W2MoSi6 (space group C222) | MACE-MPA-0 (machine-learned potential) | volume 13.4 Å³ per atom
Cd1 Cs2 F6 Mo1 (space group Fm-3m) | DFT-PBE | lowest optical phonon at the zone centre (negative if imaginary) -71.18 cm⁻¹
Al1 B3 N4 (space group R3m), under an applied pressure of 3 GPa | GFN1-xTB (tight binding) | volume 7.1 Å³ per atom
Hf2 La1 Na1 O6 (space group P4/mmm) | MACE-MPA-0+D3(BJ) (machine-learned potential) | energy of formation -3.49 eV per atom
O6 Ru1 Sr2 Ti1 (space group P4/mmm), (001) plane strained biaxially by +1.5% | DFT-PBE | lattice constant a 5.694 Å | lattice constant c 3.856 Å | density 5.580 g/cm³ | mean distance to the nearest neighbour 2.126 Å | shortest distance from O to its first shell of neighbours 1.928 Å | longest distance from O to its first shell of neighbours 2.032 Å
FeCoB2 (space group I-4m2), +2% uniaxial strain along [100] | MACE-MPA-0 (machine-learned potential) | volume 7.8 Å³ per atom
tetragonal WSi2 (space group I4/mmm) | PET-OMat-S (machine-learned potential) | energy relative to the P6422 structure -66.97 meV/atom
Ge2V2Te5 (space group P-3m1) | DFT-HSE06 | calculated band gap 0.00 eV
InGaN2 (space group P-4m2) | HSE06@PBE | calculated band gap 1.15 eV [lab value: In0.5Ga0.5N (alloy, wurtzite, P63mc): band gap = 1.75 eV (film, 295 K, optical absorption)]
Ge1 Ni1 Pt3 Si3 (space group Pm), under an applied pressure of 5 GPa | DFT-PBEsol | density of states within about 0.2 eV of the Fermi level 0.269 states/eV per atom
Au5 Ga1 (space group R32) | PET-OMat-S (machine-learned potential) | energy of formation -0.07 eV per atom
C2 Mo1 V1 (space group R-3m) | r2SCAN+rVV10 | density of states within about 0.2 eV of the Fermi level 0.526 states/eV per atom | mean Fermi velocity 5.487 10⁵ m/s
Al6 B1 Ga1 N8 (space group P-42m) | DFT-PBE | mean electron mass 0.43 electron masses
ZrSiC2 (space group R3m) | DFT-PBEsol (remark: doubtful) | hole mass (harmonic mean over directions) 0.786 m_e
Pb1 Si1 Sn1 (space group P3m1), in the SnGeSi lattice | DFT-PBEsol | density of states within about 0.4 eV of the Fermi level 0.359 states/eV per atom
B1 Fe1 O3 (space group R-3c), in the ScBO3 lattice | CHGNet 0.3.0 (machine-learned potential) | lowest optical phonon at the zone centre (negative if imaginary) -78.02 cm⁻¹
MoSi7C8 (space group R3m) | DFT (LDA) | density of states within about 0.4 eV of the Fermi level 0.121 states/eV per atom
Au1 In2 Sb3 (space group P-3m1) | DFT-PBE | volume 27.5 Å³ per atom
Mo1 Se8 V2 W1 (space group P-6m2) | rev-vdW-DF2 | density 6.910 g/cm³ | mean distance to the nearest neighbour 2.517 Å | lattice constant a 3.311 Å | lattice constant c 25.66 Å | mean distance from the Se site to its 3 nearest neighbours 2.517 Å
Ge1 S1 Se1, 2D sheet, biaxially strained in plane by +1% | PBE+D3(BJ) (remark: without LO-TO splitting) | top optical phonon 363 cm⁻¹
Al2 Ga2 Ge1 O8 (space group C2/m) | DFT-PBEsol | mean electron mass 0.34 electron masses
Cs1 H4 K1 O5 S1 (space group Cm) | MACE-MPA-0 (machine-learned potential) | volume 16.0 Å³ per atom
Al1 C4 Si1 Zr6 (space group P-6m2) | MACE-MPA-0 (machine-learned potential) | lowest optical phonon at the zone centre (negative if imaginary) 62.87 cm⁻¹
Ca1 Lu2 S4 (space group Fd-3m) | DFT-PBE | Poisson's ratio (Hill average) 0.382 | longitudinal speed of sound in a polycrystal 4.162 km/s | transverse speed of sound in a polycrystal 1.822 km/s | elastic Debye temperature 206.9 K